r²SCAN run on CdZn2STe2 (space group I-4m2) (remark: without LO-TO splitting) finished: highest phonon wavenumber at q = 0 (without LO–TO splitting) = 256 1/cm
GGA-PBEsol run on trigonal Pt2TiO6 (space group P-31m, trigonal) (remark: without LO-TO splitting) finished: highest phonon wavenumber at q = 0 (without LO–TO splitting) = 714 1/cm
MACE-MPA-0 (machine-learned potential) run on KNaCdS2 (space group P2/c) (remark: without LO-TO splitting) finished: highest phonon wavenumber at q = 0 (without LO–TO splitting) = 325 1/cm
r²SCAN run on rhombohedral NbLi3Se3Te (space group R3m, rhombohedral) (remark: without LO-TO splitting) finished: highest phonon wavenumber at q = 0 (without LO–TO splitting) = 403 1/cm
GGA-PBEsol run on tetragonal ZrLu2Mg2 (space group I4/mmm, tetragonal) (remark: without LO-TO splitting) finished: highest phonon wavenumber at q = 0 (without LO–TO splitting) = 232 1/cm
PET-OMAD-S (machine-learned potential) run on ScHgZnAl (space group F-43m), on the lattice of ScAgZnAl (remark: without LO-TO splitting) finished: highest phonon wavenumber at q = 0 (without LO–TO splitting) = 237 1/cm
r²SCAN run on Na2MgSnSe4 (space group I-4), at 1.5 GPa (remark: without LO-TO splitting) finished: highest phonon wavenumber at q = 0 (without LO–TO splitting) = 321 1/cm
r²SCAN run on trigonal Ga4In2P3Sb3 (space group P3m1, trigonal) (remark: without LO-TO splitting) finished: highest phonon wavenumber at q = 0 (without LO–TO splitting) = 354 1/cm
GGA-PBEsol run on tetragonal Cd3Pt (space group P4/mmm, tetragonal) (remark: without LO-TO splitting) finished: highest phonon wavenumber at q = 0 (without LO–TO splitting) = 154 1/cm
r²SCAN run on rhombohedral SnPbSSe (space group R3m, rhombohedral), under 1 GPa pressure (remark: without LO-TO splitting) finished: highest phonon wavenumber at q = 0 (without LO–TO splitting) = 232 1/cm
PET-OMat-S+D3(BJ) (machine-learned potential) run on AgCa2GaSe4 (space group I-42m) (remark: without LO-TO splitting) finished: highest phonon wavenumber at q = 0 (without LO–TO splitting) = 231 1/cm
HSE run on CaF2-type nickel disilicide, (110)-plane biaxial strain: +2.25% (remark: without LO-TO splitting) finished: highest phonon wavenumber at q = 0 (without LO–TO splitting) = 340 1/cm
GGA-PBEsol run on hexagonal ordered Sn0.25Si0.75 (space group P-6m2, hexagonal), uniaxial strain ∥ [0001]: +0.5% (remark: without LO-TO splitting) finished: highest phonon wavenumber at q = 0 (without LO–TO splitting) = 458 1/cm
PET-OMAD-S (machine-learned potential) run on rhombohedral AlZnBa2 (space group R3m, rhombohedral) (remark: without LO-TO splitting) finished: highest phonon wavenumber at q = 0 (without LO–TO splitting) = 239 1/cm
MACE-MPA-0 (machine-learned potential) run on monoclinic Pb2Ge3C (space group Cm, monoclinic) (remark: without LO-TO splitting) finished: highest phonon wavenumber at q = 0 (without LO–TO splitting) = 504 1/cm
r²SCAN run on monoclinic ScIn2Cu3O6 (space group C2/m, monoclinic) (remark: without LO-TO splitting) finished: highest phonon wavenumber at q = 0 (without LO–TO splitting) = 678 1/cm
GGA-PBEsol run on delafossite copper(I) gallium oxide, uniaxial strain ∥ [0001]: +1.6% (remark: without LO-TO splitting) finished: highest phonon wavenumber at q = 0 (without LO–TO splitting) = 681 1/cm; vs measured: unstrained CuGaO2 (rhombohedral delafossite, R-3m): highest zone-centre phonon 729 cm⁻¹ (Raman spectroscopy)
HSE run on orthorhombic Ni2TaB4 (space group Immm, orthorhombic) (remark: without LO-TO splitting) finished: highest phonon wavenumber at q = 0 (without LO–TO splitting) = 865 1/cm
GGA-PBEsol run on CdHgZn2Se4 (space group P-42m), +3% shear strain between [110] and [001] (remark: without LO-TO splitting) finished: highest phonon wavenumber at q = 0 (without LO–TO splitting) = 204 1/cm
GFN1-xTB (tight binding) run on trigonal B4P3Sb (space group P3m1, trigonal), uniaxial strain ∥ [1-100]: +1% (remark: without LO-TO splitting) finished: highest phonon wavenumber at q = 0 (without LO–TO splitting) = 778 1/cm
Hartree-Fock run on rhombohedral ordered Mg0.2Cd0.8S0.4Se0.6 (space group R3m, rhombohedral) (remark: without LO-TO splitting) finished: highest phonon wavenumber at q = 0 (without LO–TO splitting) = 339 1/cm
GGA-PBEsol run on orthorhombic PtSr2P (space group Amm2, orthorhombic) (remark: without LO-TO splitting) finished: highest phonon wavenumber at q = 0 (without LO–TO splitting) = 300 1/cm
HSE run on Zn4SSeTe2 (space group Cm), -1.5% uniaxial strain along [010] (remark: without LO-TO splitting) finished: highest phonon wavenumber at q = 0 (without LO–TO splitting) = 294 1/cm
r²SCAN run on orthorhombic ordered RbKSe0.5S0.5 (space group Pmn2_1, orthorhombic), (010)-plane biaxial strain: +0.5% (remark: without LO-TO splitting) finished: highest phonon wavenumber at q = 0 (without LO–TO splitting) = 186 1/cm
r²SCAN run on rhombohedral LiLaSTe (space group R-3m, rhombohedral), (10-10)-plane biaxial strain: -0.75% (remark: without LO-TO splitting) finished: highest phonon wavenumber at q = 0 (without LO–TO splitting) = 316 1/cm
r²SCAN run on ZrIrP (space group F-43m) (remark: without LO-TO splitting) finished: highest phonon wavenumber at q = 0 (without LO–TO splitting) = 254 1/cm
GGA-PBEsol run on hexagonal NaBC (space group P6_3/mmc, hexagonal), (0001)-plane biaxial strain: -1.5% (remark: without LO-TO splitting) finished: highest phonon wavenumber at q = 0 (without LO–TO splitting) = 1135 1/cm
r²SCAN run on monoclinic AlGa4As3N2 (space group C2, monoclinic), under 12 GPa pressure (remark: without LO-TO splitting) finished: highest phonon wavenumber at q = 0 (without LO–TO splitting) = 684 1/cm
EAM (force field) run on tetragonal Al5Co (space group P4/mmm, tetragonal) (remark: without LO-TO splitting) finished: highest phonon wavenumber at q = 0 (without LO–TO splitting) = 297 1/cm
GGA-PBEsol run on V2GaC (space group P63/mmc), +3.6% uniaxial strain along [11-20], other dimensions held (remark: without LO-TO splitting) finished: highest phonon wavenumber at q = 0 (without LO–TO splitting) = 718 1/cm
r²SCAN run on orthorhombic ordered In0.25Al0.75N (space group Amm2, orthorhombic), (001)-plane biaxial strain: +1.5% (remark: without LO-TO splitting) finished: highest phonon wavenumber at q = 0 (without LO–TO splitting) = 743 1/cm
HSE run on orthorhombic ScNi (space group Cmcm, orthorhombic) (remark: without LO-TO splitting) finished: highest phonon wavenumber at q = 0 (without LO–TO splitting) = 245 1/cm